First-principles data

Task: estimate the r2SCAN meta-GGA result for Cs2Li2Zn3Se5 (Cm).
Answer: V/N 26.2 A^3/atom

Q: What does r2SCAN meta-GGA give for HfTa2CAs (Cmcm, orthorhombic)?
A: The density is 13.82 g cm⁻³, the signed distance to the hull of all other phases (positive above) is 172 meV per atom, the cohesive energy is 7.26 eV atom⁻¹ and the N(EF) is 0.47 per eV per atom.

Task: estimate the r2SCAN meta-GGA result for scheelite-type HfSiO4 (I41/a).
Answer: magnetic moment 0.00 μB per atom

Task: estimate the r2SCAN meta-GGA result for Mo5Re2C5 (P-6m2, hexagonal).
Answer: bulk elastic modulus 358 GPa

Task: estimate the r2SCAN meta-GGA result for Ta3Mo2N2 (I4/mmm, tetragonal).
Answer: magnetic moment 0.00 μB per atom

Q: What does r2SCAN meta-GGA give for NiCrO3 (R-3, rhombohedral)?
A: The V/N is 9.4 A^3/atom.

Q: What does HSE06 hybrid DFT give for Tl2InBr3 (Cmcm, orthorhombic)?
A: The calculated bandgap energy is 2.23 eV.

Q: What does r2SCAN meta-GGA give for LiSbS2 (C2/m, monoclinic) (without spin polarization)?
A: The heat of formation is -0.78 eV atom⁻¹.

Q: What does r2SCAN meta-GGA give for ScIrAs (P-62m)?
A: The density is 10.53 g cm⁻³, the signed distance to the hull of all other phases (positive above) is 25 meV per atom, the cohesive energy is 5.74 eV atom⁻¹ and the N(EF) is 0.53 per eV per atom.

Q: What does r2SCAN+U give for MgV2O3 (P-3m1, trigonal)?
A: The V/N is 9.8 A^3/atom.

Task: estimate the r2SCAN meta-GGA result for MgTe2 (magnesium ditelluride) (P21/c, monoclinic).
Answer: V/N 29.9 A^3/atom
Measurements on MgTe2 (Pa-3) find a volume of 28.89 Å³/atom (diffraction).

Task: estimate the r2SCAN+rVV10 result for Tl3BSe3 (P21/m, monoclinic).
Answer: magnetic moment 0.00 μB per atom

Q: What does r2SCAN+D4 give for ScSbO3 (P63mc, hexagonal)?
A: The density is 4.46 g cm⁻³ and the signed distance to the hull of all other phases (positive above) is 142 meV per atom.

Q: What does r2SCAN meta-GGA give for KGeIO6 (P312)?
A: The heat of formation is -1.16 eV atom⁻¹.

Task: estimate the HSEsol result for rock-salt calcium selenide.
Answer: heat of formation -2.25 eV atom⁻¹
In the lab, it shows a formation enthalpy of -88 kcal/mol, or -1.91 eV/atom (298 K).

Task: estimate the r2SCANh result for ZnBeGe2N4 (P-42m, tetragonal).
Answer: calculated bandgap energy 3.45 eV

Task: estimate the DFT (PBE) result for beta-K2Hg3Ge2S8.
Answer: magnetic moment 0.00 μB per atom

Task: estimate the r2SCAN+rVV10 result for K2TlBiCl6 (P21/c, monoclinic).
Answer: V/N 31.0 A^3/atom

Task: estimate the r2SCAN meta-GGA result for Sr(OH)F (strontium hydroxyfluoride) (Cm, monoclinic).
Answer: r2SCAN high-frequency relative permittivity 2.56

Task: estimate the r2SCAN meta-GGA result for AuCd4 (P-3m1).
Answer: V/N 20.7 A^3/atom

Q: What does DFT (PBE) give for Ir7Sn6 (P-62m, hexagonal)?
A: The density is 13.47 g cm⁻³, the signed distance to the hull of all other phases (positive above) is 63 meV per atom, the cohesive energy is 5.54 eV atom⁻¹ and the N(EF) is 0.61 per eV per atom.

Q: What does optB86b-vdW give for GeAs4Te7 (P-3m1, trigonal)?
A: The magnetic moment is 0.00 μB per atom.

Task: estimate the r2SCAN+U result for CoFeO2 (I41/amd, tetragonal).
Answer: calculated bandgap energy 1.59 eV

Q: What does r2SCAN meta-GGA give for Sc2ZnGa (Cmcm, orthorhombic)?
A: The magnetic moment is 0.00 μB per atom.